Within PET-MAD-S 1.6 (machine-learned potential), Zn4ScCa (Pmmm) (-2% (001) biaxial strain) (remark: without LO-TO splitting) is found to have a highest Γ-point phonon frequency of 242 cm^-1. CuAg3 (P4/mmm) was studied in r2SCAN (remark: without LO-TO splitting), where its highest Γ-point phonon frequency equals 183 cm^-1. palladium diantimonide (Pnnm) was studied in HSE06 (remark: without LO-TO splitting), where its highest Γ-point phonon frequency equals 211 cm^-1. Within PBEsol, KRbO (R-3m) (remark: without LO-TO splitting) is found to have a highest Γ-point phonon frequency of 281 cm^-1. Ga4NP2As (R3m) was studied in PBEsol (remark: without LO-TO splitting), where its highest Γ-point phonon frequency equals 581 cm^-1. boron monoselenide (P-3m1) was studied in LDA (remark: without LO-TO splitting), where its highest Γ-point phonon frequency equals 1051 cm^-1. Within PBEsol, HgZnS2 (Pmn21) (remark: without LO-TO splitting) is found to have a highest Γ-point phonon frequency of 319 cm^-1. Within r2SCAN, HfSnO4 (Cmmm) (-1.5% biaxial strain in the (001) plane) (remark: without LO-TO splitting) is found to have a highest Γ-point phonon frequency of 812 cm^-1. Mo2Ti3Mn (R-3m) (on the lattice of Ta2Ti3Mn) was studied in PBEsol (remark: without LO-TO splitting), where its highest Γ-point phonon frequency equals 398 cm^-1. InAl2P3 (P6322) (-1.2% (10-10) biaxial strain) was studied in HSE06 (remark: without LO-TO splitting), where its highest Γ-point phonon frequency equals 377 cm^-1. LaNi2B2C (I4/mmm) was studied in r2SCAN (remark: without LO-TO splitting), where its highest Γ-point phonon frequency equals 1256 cm^-1. argon (Pm-3n) was studied in rVV10 (remark: without LO-TO splitting), where its highest Γ-point phonon frequency equals 123 cm^-1. MgCd4Te5 (R3m) (+2.25% uniaxial strain along [1-100]) was studied in PBEsol (remark: without LO-TO splitting), where its highest Γ-point phonon frequency equals 259 cm^-1. Within PBEsol, AlTaZrC (P-6m2) (remark: without LO-TO splitting) is found to have a highest Γ-point phonon frequency of 634 cm^-1. Within r2SCAN, MgSnPAs (I212121) (remark: without LO-TO splitting) is found to have a highest Γ-point phonon frequency of 339 cm^-1. Within PBEsol, cubic barium zirconate (under uniaxial strain of -1% in the [001] direction) (remark: without LO-TO splitting) is found to have a highest Γ-point phonon frequency of 537 cm^-1. In experiments on unstrained BaZrO3 (cubic perovskite, Pm-3m), the highest zone-centre phonon is 516 cm⁻¹ (single crystal, infrared reflectivity with Kramers-Kronig analysis).